Ga4Al3P6As in No. 160, +1% biaxial strain in the (10-10) plane
functional: HSE06
computed band gap: 1.97 eV

calcium metal in No. 139
functional: PET-OMat-S (machine-learned potential)
elastic constant C11: 12.62 GPa
elastic constant C12: 18.18 GPa
elastic constant C13: 14.68 GPa
elastic constant C33: 18.83 GPa
elastic constant C44: 12.91 GPa

Na2ScBiSe2S2 in P2/m, +1% biaxial strain in the (001) plane
functional: PBEsol
volume: 23.4 Å³/atom

Co4Pd3Ni3 in No. 156, +1% uniaxial strain along [11-20]
functional: PBEsol
magnetic moment: 0.99 μB/atom

ordered Cd0.2Hg0.6Mg0.2Te in No. 160
functional: r2SCAN
volume: 35.1 Å³/atom

Mn2Co4AlGe in P4/mmm
functional: r2SCAN
density of states within about 0.2 eV of the Fermi level: 0.437 states/eV per atom
spin polarisation near the Fermi level: 61.00 %
largest spin moment on one atom: 3.102 μB

stannite Cu2ZnGeSe4 in I-42m
functional: HISS+SOC
volume: 21.8 Å³/atom
observed: volume = 21.73 Å³/atom (diffraction)

MnSiN2 in R-3m
functional: PBEsol
remark: not the ground state
volume: 9.7 Å³/atom
observed: MnSiN2 (Pna21): volume = 10.89 Å³/atom (diffraction)

CsUTiTe5 in Pmma, +2.4% biaxial strain in the (001) plane, other dimensions held
functional: HSE06
magnetic moment: 0.29 μB/atom

VNb3Mo3Al in No. 146
functional: MACE-MPA-0 (machine-learned potential)
volume: 16.5 Å³/atom

La2VNiO6 in R-3, -1% biaxial strain in the (0001) plane
functional: PBEsol
remark: not the ground state
magnetic moment: 0.25 μB/atom

PbLaBiZrO6 in No. 146
functional: SevenNet-0 (machine-learned potential)
formation energy: -2.38 eV/atom

Sn2Ge5Se3Te4 in No. 8
functional: SevenNet-l3i5 (machine-learned potential)
volume: 28.5 Å³/atom

La6CuAuAl6Si4 in P-62m, +1.5% biaxial strain in the (0001) plane
functional: PBEsol
density of states within about 0.4 eV of the Fermi level: 0.481 states/eV per atom
energy relative to the unstrained cell: 3.677 meV/atom
mean in-plane stress, positive in tension: 1.789 GPa

NaLaZr2O6 in No. 123
functional: r2SCAN
remark: doubtful
hole mass (harmonic mean over directions): 1.682 m_e

NbMn2Ga in No. 225
functional: r2SCAN
density of states within about 0.2 eV of the Fermi level: 0.587 states/eV per atom
mean Fermi velocity: 4.147 10⁵ m/s
spin polarisation near the Fermi level: 1.19 %
shear modulus (Hill average): 57.23 GPa
Young's modulus (Hill average): 146.9 GPa
elastic constant C11: 148.5 GPa

HfZr4In in No. 123
functional: PBEsol
density of states within about 0.2 eV of the Fermi level: 1.144 states/eV per atom
shear modulus (Hill average): 33.29 GPa
Young's modulus (Hill average): 89.93 GPa
elastic constant C11: 161.6 GPa
elastic constant C12: 46.03 GPa
elastic constant C13: 91.43 GPa

Ti5W4Ir in No. 123
functional: LDA
volume: 15.0 Å³/atom

Y2ScZn6Al6 in No. 69, +1.2% uniaxial strain along [001]
functional: PBEsol
computed band gap: 0.00 eV

NiCuF6 in No. 148
functional: r2SCAN
remark: doubtful
lattice constant a: 4.794 Å
lattice constant c: 13.00 Å
density: 4.548 g/cm³
mean distance to the nearest neighbour: 1.840 Å

Cr3FeAl4 in P4/mmm
functional: PBEsol+SOC
remark: not the ground state
density of states within about 0.2 eV of the Fermi level: 0.735 states/eV per atom
largest spin moment on one atom: 2.571 μB
largest orbital moment on one atom, in size: 0.033 μB

TaMo4Se10 in No. 1
functional: PBEsol
density of states within about 0.4 eV of the Fermi level: 0.355 states/eV per atom

vacancy-ordered double perovskite cesium hexachlorostannate(IV) in No. 225
functional: LAK
remark: doubtful
hole mass (harmonic mean over directions): 1.731 m_e

LaIrBiO6 in No. 163
functional: SevenNet-l3i5 (machine-learned potential)
volume: 15.2 Å³/atom